AgC2N2H4S (P-1): theory against experiment

Volume: lab: 12.22 Å³/atom (293 K, diffraction) | calculated: r2SCAN+rVV10 11.48 Å³/atom